Calculated properties

We ran DFT-PBEsol on BaRh2GaAs (space group I4mm) and found that its volume per atom is 20.4 Å³/atom.
We ran DFT-r2SCAN on Lu5Co4Cu (space group P4/mmm) and found that its volume per atom is 17.9 Å³/atom.
We ran HSEsol on ordered AlAs0.2Sb0.8 (space group R3m) and found that its volume per atom is 27.5 Å³/atom.
We ran PET-MAD-S 1.6+D3(BJ) (machine-learned potential) on Cs2SrSn2Se2S2 (space group C2/m) and found that its volume per atom is 33.0 Å³/atom.
When BaCaMo4O8 (space group Amm2) (ε_[001] = +2.4%, uniaxial) is calculated with r2SCAN+SOC, the volume per atom is 12.0 Å³/atom.
When germanium(IV) selenide (space group P63mc) (-1.5% biaxial strain parallel to (0001)) is calculated with r2SCAN+rVV10, the volume per atom is 22.5 Å³/atom.
We ran DFT-r2SCAN on La3SnO (space group Imm2) and found that its volume per atom is 28.3 Å³/atom.
When LiYAuIn (space group F-43m) is calculated with DFT (LDA), the volume per atom is 18.7 Å³/atom.
We ran r2SCAN-L on Cd3BeSeTe3 (space group Pmm2) and found that its volume per atom is 30.4 Å³/atom.
We ran DFT-PBEsol on defect chalcopyrite zinc gallium sulfide and found that its volume per atom is 20.3 Å³/atom.
We ran DFT-PBEsol on LaYPtZn (space group Amm2) and found that its volume per atom is 23.6 Å³/atom.
We ran DFT-HSE06 on Mg2YIn5O2 (space group I4/mmm) and found that its volume per atom is 23.1 Å³/atom.
We ran DFT (LDA) on TiSn3Te8 (space group P2/m) and found that its volume per atom is 28.9 Å³/atom.
We ran r2SCAN+D4 on InGa3As2Sb2 (space group Amm2) (6 GPa) and found that its volume per atom is 24.7 Å³/atom.
When Mg4IrAgGe2 (space group P-6m2) is calculated with DFT (LDA), the volume per atom is 17.7 Å³/atom.
We ran DFT-PBEsol on trilithium antimonide (space group Fm-3m) (+2% biaxial strain parallel to (001)) and found that its volume per atom is 17.4 Å³/atom. In experiments on unstrained Li3Sb (Fm-3m), the volume is 17.64 Å³/atom (diffraction).
When In2Al3As4Sb (space group R3m) is calculated with DFT-r2SCAN, the volume per atom is 26.4 Å³/atom.
We ran DFT-r2SCAN on La2OsPd (space group Amm2) and found that its volume per atom is 24.2 Å³/atom.
We ran DFT-r2SCAN on Cd5Mn3Se4Te4 (space group R3m) (remark: not the ground state) and found that its volume per atom is 30.7 Å³/atom.
We ran DFT-HSE06 on LiTaSe3 (space group R3c) and found that its volume per atom is 22.0 Å³/atom.
We ran DFT-r2SCAN on NaNiCl3 (space group R-3) and found that its volume per atom is 21.1 Å³/atom.
We ran HSE12 on Ge7C (space group Amm2) (+1.6% biaxial strain parallel to (001)) and found that its volume per atom is 20.2 Å³/atom.
When t-hafnium dioxide (ε_[001] = +3%, uniaxial) is calculated with DFT-r2SCAN, the volume per atom is 11.2 Å³/atom. Experimentally, unstrained HfO2 (P21/c) has a volume of 11.53 Å³/atom (diffraction).
We ran r2SCAN+rVV10 on ZnIn2SnO6 (space group R3) (ε_[0001] = -2.4%, uniaxial) and found that its volume per atom is 11.8 Å³/atom.
We ran WC on NaC (space group Immm) and found that its volume per atom is 17.6 Å³/atom. In the lab, it shows a volume of 18.05 Å³/atom (diffraction).
We ran MACE-MPA-0 (machine-learned potential) on KCa4Sb3 (space group P4/mmm) and found that its volume per atom is 38.5 Å³/atom.
We ran MACE-MPA-0 (machine-learned potential) on Cs2KCuF6 (space group Fm-3m) (-2.4% biaxial strain parallel to (111)) and found that its volume per atom is 18.4 Å³/atom.
When Cu6SnWSe8 (space group F-43m) is calculated with DFT (LDA), the volume per atom is 21.2 Å³/atom.
We ran DFT-r2SCAN on Cs3RbAu2P2 (space group Pm) (-1.5% biaxial strain in the (001) plane) and found that its volume per atom is 34.0 Å³/atom.
We ran DFT-r2SCAN on Cd2Hg2ZnSe5 (space group Cm) (+1.5% biaxial strain in the (001) plane) and found that its volume per atom is 28.1 Å³/atom.
We ran MACE-MPA-0 (machine-learned potential) on Ti2AlC (space group R3m) and found that its volume per atom is 13.9 Å³/atom.
When K2PbGeBr6 (space group R3) is calculated with DFT-r2SCAN, the volume per atom is 36.3 Å³/atom.